DFT results

At the DFT (r2SCAN) level, Sc2Tc3Ni (space group R-3m) shows a bulk modulus B of 185 GPa. At the Boltzmann equation in r²SCAN+U level, Ta2Mn3O8 (space group I4_1/a) (temperature: 300) shows a mean relative phonon linewidth at 300 K (r2SCAN+U) of 25.0 %. At the r²SCANh level, LaAsS3 (space group P2_1/m) shows a net magnetization of 0.00 μB per atom. At the G0W0@r²SCAN (with r²SCAN's spin-orbit coupling added) level, ordered LiIn0.5Al0.5Si (space group I-42d) shows a calculated E_g^dir (G0W0+SOC) of 0.65 eV and a calculated minimum direct gap minus fundamental gap from G0W0 with spin-orbit coupling of 0.00 eV. As measured, MoTe2 (P21/m) has a formation enthalpy of -84 kJ/mol (powder, 298.15 K, quoted from O'Hare and Hope). According to vdW-DF-cx, 1T-molybdenum ditelluride (space group P-3m1) has a formation energy of -0.09 eV per atom. At the HSE06+D3 level, ReW2TaS8 (space group Amm2) shows a calculated smallest valence-to-conduction band separation at the same k-point of 2.22 eV, a calculated SOC-corrected band gap of 1.31 eV, a density of 7.40 g/cm^3 and an energy relative to competing phases of 21 meV atom⁻¹. According to DFT (r2SCAN), Bi4Cd (space group P2_1/c) has a formation energy of 0.07 eV per atom. At the r²SCANh level, Ti9SiO20 (space group Cmmm) shows a formation energy of -3.29 eV per atom. At the DFT (r2SCAN) level, Pb2Cu3InO7 (space group Pmmm) shows a formation energy of -0.97 eV per atom. At the hybrid DFT (HSE06) level, Al3BC (space group P6_3/mmc) shows a calculated smallest valence-to-conduction band separation at the same k-point of 2.34 eV. According to the RPA on the rivals' mixture (on r²SCAN's orbitals), HfWC2 (space group P63/mmc) has a RPA energy with respect to decomposition products of -8 meV atom⁻¹. At the DFT (r2SCAN) level, HfB2O5 (space group I4_1/amd) shows a formation energy of -2.95 eV per atom. At the DFT (r2SCAN) level, the (001) surface of NiYbSi2 (space group Cmcm) (spin-unpolarized) shows a WF of 4.16 eV. At the DFT (r2SCAN) level, Ti9B2N8 (space group R-3m) shows a bulk modulus B of 290 GPa. According to r²SCAN+rVV10, Tm5S7 (space group C2/m) has a minimum plasma energy over polarizations of 2.02 eV, a principal plasma energy ratio ħω_p,mid/ħω_p,max of 0.71, a solar absorption efficiency of a flat surface of 77 %, a visible light transmittance of a film 10 nm thick of 92 %, a localised surface plasmon Q factor (−ε_1/ε_2) for 1064 nm light of 0.00 and a reflectance R at λ = 1064 nm of 30 %. At the hybrid DFT (HSE06) level, ordered Ga0.2Al0.8P (space group Cmc2_1) shows a volume of 20.5 Å³/atom.